Calculated properties

Within vdW-DF2, NiTa₄ in I4/m is found to have a calculated E_g of 0.00 eV.
Ge2SSe in Pmn21 (+1.6% biaxial strain in the (010) plane, other dimensions held) was studied in HSE06@PBE, where its calculated E_g equals 1.65 eV. Measurements on unstrained Ge2SSe (alloy, Pnma) find a band gap of 1.28 eV (optical absorption).
Within HSE06, GaHg₂NaS₄ in I4̄2m (lattice fixed to that of AgHg₂GaS₄) is found to have a calculated E_g of 1.92 eV.
Within HSE06+D3, C₂H₅O₃Re in P2₁/c (at 4.5 GPa) is found to have a calculated E_g of 4.77 eV.
Within PBEsol, Nb₆C₅N in P3̄1m (under biaxial strain of -1.5% in the (0001) plane) is found to have a calculated E_g of 0.00 eV.
Cu₇W₆ in R3̄m was studied in HSE06, where its calculated E_g equals 0.00 eV.
Within HSE06, HfGa₂MgN₄ in P2/m is found to have a calculated E_g of 2.69 eV.
HgSr₂AsSb in Cmc2₁ (under biaxial strain of +1% in the (001) plane) was studied in HSE06, where its calculated E_g equals 0.45 eV.
Within PBEsol+DMFT, NbInF₅ in Imma is found to have a calculated E_g of 0.34 eV.
Bi₂Ba₂O₅ in P2₁/c (at 1.5 GPa) was studied in PBEsol, where its calculated E_g equals 1.80 eV.
Cd₂Sr₃O₅ in Immm (lattice fixed to that of Sr₃Cu₂O₅) was studied in r2SCAN, where its calculated E_g equals 0.00 eV.
SnHgCu₂STe₃ in Cm was studied in PBEsol, where its calculated E_g equals 0.00 eV.
Within r2SCAN, W₃VS₇Te in P3m1 is found to have a calculated E_g of 0.00 eV.
Within PBEsol, Ga₂FeHf in Cmcm is found to have a calculated E_g of 0.00 eV.
boron monoselenide in P6₃/mmc was studied in LDA, where its calculated E_g equals 0.00 eV.
Within HSE06+D3, carbon dioxide in Pnma (at 1 GPa) is found to have a calculated E_g of 8.46 eV.